Calculations on ThHf2W2Al18 (Fd-3m) with r2SCAN yield a mean atomic volume of 16.9 Å³/atom.

With r²SCAN+rVV10, we obtain for ThSnTe (I4/mmm) a mean atomic volume of 29.4 Å³/atom.

Calculations on Ag4TeSe3S4 (P1) with PBEsol yield a mean atomic volume of 22.8 Å³/atom.

Experimentally, SrCu2(BO3)2 (I-42m) has a volume of 12.21 Å³/atom (100 K, diffraction). Calculations on strontium copper borate (I-42m) with r2SCAN yield a mean atomic volume of 12.3 Å³/atom.

Calculations on BaPb2F6 (I4/mmm) with r2SCAN yield a mean atomic volume of 18.1 Å³/atom.

When RhBi (P63/mmc) is measured, the volume is 20.55 Å³/atom (diffraction). Calculations on NiAs-type RhBi (P63/mmc) with r2SCAN yield a mean atomic volume of 21.1 Å³/atom.

With r2SCAN, we obtain for LaNiGe (P63/mmc) a mean atomic volume of 21.2 Å³/atom.

Calculations on NaNiAl2 (Cmcm) (no spin) with r2SCAN yield a mean atomic volume of 19.1 Å³/atom.

Calculations on Na2TiO3 (C2/m) with r2SCAN yield a mean atomic volume of 10.9 Å³/atom.

Calculations on BaSiH6 (R-3m) with r²SCAN+rVV10 yield a mean atomic volume of 10.9 Å³/atom.

Measurements on Lu2Pd2Pb (P4/mbm) find a volume of 21.07 Å³/atom (diffraction). Calculations on Lu2Pd2Pb (P4/mbm) with r²SCAN+rVV10 yield a mean atomic volume of 20.9 Å³/atom.

Calculations on LiPdF2 (R-3m) with r2SCAN yield a mean atomic volume of 10.6 Å³/atom.

Calculations on La3Y (Pm-3m) with r²SCAN+rVV10 yield a mean atomic volume of 35.3 Å³/atom.

Calculations on YCu2H (P4/nmm) with PBE yield a mean atomic volume of 14.2 Å³/atom.

Calculations on Ba8CaTe3O18 (C2/c) with r2SCAN yield a mean atomic volume of 15.9 Å³/atom.

With r2SCAN, we obtain for Mg2CdF6 (P-31m) a mean atomic volume of 12.2 Å³/atom.